Computed values

BaSrCo4P8 (space group P4/mmm), at 12 GPa | SOGGA | atomic volume 15.0 Å3/atom
Fe2As2O7 (space group P2_1/c, No. 14), fixed Fe2P2O7 cell | TASK | magnetization M 0.73 μB/atom
CuNbO3 (space group P2_1/c, No. 14), under biaxial strain of -1% in the (001) plane | HSE12s | calculated minimum direct band gap 2.140 eV | median of the optical transition energies 6.463 eV; vs experiment: unstrained CuNbO3 (C2/m): smallest direct gap 2.09 eV (powder, diffuse reflectance)
MgZrCoIn (space group F-43m, No. 216), fixed MgZrIrIn cell | r2SCAN | mean NN distance 2.857 angstrom | average Co-site bond length (8 nearest neighbors) 2.857 angstrom
wurtzite zinc monosulfide | r2SCAN | lattice parameter a 3.805 angstrom | lattice constant c 6.245 angstrom | volumetric mass density 4.134 g/cm3 | mean NN distance 2.333 angstrom | d_min(Zn–any atom) 2.333 angstrom; vs experiment: a = 3.823, c = 6.256 Å (2H wurtzite, pure end member of linear composition fit), density 4.09 g/cm³ (wurtzite 2H, X-ray density)
Sn3Br2I4 (space group P-3m1), at 2 GPa | r2SCAN+rVV10 | lattice parameter a 4.313 angstrom | lattice constant c 19.69 angstrom | volumetric mass density 5.357 g/cm3 | mean NN distance 3.060 angstrom | shortest Br nearest-neighbour distance 2.961 angstrom | longest Br bond length in the first coordination shell 2.961 angstrom
Hf5Si2N3 (space group R-3m) | PET-OMat-S (machine-learned potential) | C44 130.0 GPa | ν (Hill average) 0.284 | polycrystalline longitudinal sound velocity 5.083 km s⁻¹ | polycrystalline transverse sound velocity 2.793 km s⁻¹ | θD from elastic constants 382.3 K
Rb2SrSn2Te4 (space group C2/m, No. 12) | HSE06 | d_avg (Te site to first-shell neighbours) 3.165 angstrom
Mg4IrPtAl2 (space group P-6m2, No. 187), under biaxial strain of +1% in the (0001) plane | HSE06 | atomic volume 17.7 Å3/atom
Y4RuNi3 (space group I4/mmm, No. 139), ordered, space group I4/mmm, 42% unlike pairs | r2SCAN+rVV10 | atomic volume 19.0 Å3/atom
Ta4IrCu3 (space group Pmmm, No. 47) | PBEsol | atomic volume 14.8 Å3/atom
HfGe2Si3N8 (space group Pm, No. 6) | MACE-MPA-0 (machine-learned potential) | bulk modulus B0 172 GPa
ordered Sc0.75In0.25N (space group Pm-3m, No. 221), under biaxial strain of -1% in the (001) plane | PET-OMat-S (machine-learned potential) | atomic volume 11.8 Å3/atom
ZrNiAgSi2 (space group I-4m2, No. 119) | r2SCAN | density of states within about 0.2 eV of the Fermi energy 0.307 states/eV per atom | polycrystalline shear modulus in the Voigt-Reuss-Hill approximation 70.52 GPa | aggregate Young's modulus Y (VRH) 183.9 GPa | C11 222.0 GPa | C12 114.7 GPa | C13 120.0 GPa
CaTiF6 (calcium fluorotitanate) (space group R-3m, No. 166) | WC | heat of formation -3.70 eV per atom
K2UO4 (space group Cmmm) | HSE06 | atomic volume 21.4 Å3/atom; vs experiment: K2UO4 (I4/mmm): volume 17.62 Å³/atom (diffraction)